First-principles data

1. SrS2 (space group I4/mcm): HSE06 hybrid DFT calculated energy band gap 2.34 eV [observed: SrS2 (C2/c): band gap = 2.47 eV (nanostructure, diffuse reflectance)]
2. YIn (space group R3m), non-spin-polarized: r2SCAN meta-GGA calculated energy band gap 0.00 eV